First-principles data

1. tetragonal BaNi4Au8 (space group I4/mmm, tetragonal), neutral Ni antisite on the Au site (14-fold site), 26-atom supercell: GGA-PBEsol (remark: doubtful: it relaxed to a cell whose proportions differ from the given one's by over 8%) density of states within about 0.4 eV of the Fermi energy 0.936 states/eV per atom
2. monoclinic HfTiGaSi2 (space group Cm, monoclinic): BEEF-vdW volume 16 Å³ per atom
3. orthorhombic Cu2ZnSnSe2Te2 (space group Fmm2, orthorhombic), Mg incorporated on the Cu sublattice, 1 in every 8 substituted: r²SCAN unit-cell parameter a 8.445 Å, lattice constant b 8.450 Å, lattice constant c 11.86 Å, avg. dopant–NN distance (4 neighbors) 2.673 Å, per-atom volume change ΔV/V0 2.416 %
4. rhombohedral BaTiH4 (11-20) surface (space group R-3m, rhombohedral), film 3.4 angstroms in thickness: r²SCAN surface energy σ 0.2 J m⁻²
5. cubic TiWMoAl (110) surface (space group F-43m, cubic), film 8.8 angstroms in thickness: SOGGA density of states within about 0.2 eV of the Fermi energy 0.745 states/eV per atom
6. AuSnSb (space group Pbca), (001) surface, 13.1 Å film: r²SCAN mean NN distance 2.699 Å, film thickness (nucleus to nucleus) 11.07 Å, minimum nearest-neighbour distance 2.687 Å
7. monoclinic Ir3PtNi4Si8 (space group Pm, monoclinic), neutral vacancy on the Ni sublattice (site 2 of 4), 32-atom supercell, elemental reference states: HSE (remark: doubtful: it includes the strain energy of another functional's geometry) E_f 2.7 eV
8. delafossite CuGaO2 (space group R-3m, rhombohedral), Mn incorporated on the Cu sublattice, 14.3% Mn substitution: HSE calculated maximum gap around the Fermi energy 1.038 eV, calculated energy separation between the highest filled and lowest empty states 0.404 eV, net spin magnetization integrated over the cell 4 μB, largest single-site spin moment (m_max) 3.723 μB [experiment: undoped CuGaO2 (R-3m): band gap 2.55 eV (powder, optical absorption)]
9. orthorhombic Ni8ZnSi2 (001) surface (space group Immm, orthorhombic), film 5.3 angstroms in thickness: GGA-PBEsol surface energy σ 2.5 J m⁻²
10. monoclinic CuPd5In2SnSb (space group Pm, monoclinic): r²SCAN E_f -0.4 eV/atom
11. orthorhombic perovskite YbCrO3: GGA-PBEsol unit-cell parameter a 5.491 Å, lattice constant b 7.409 Å, lattice constant c 5.113 Å [experiment: a = 5.489, b = 7.471, c = 5.183 Å (powder, X-ray diffraction, on the paper's own axes)]
12. AgCuIn2Bi2 (space group F222), (110) surface, 9.7 Å film: r²SCAN surface energy σ 0.3 J m⁻²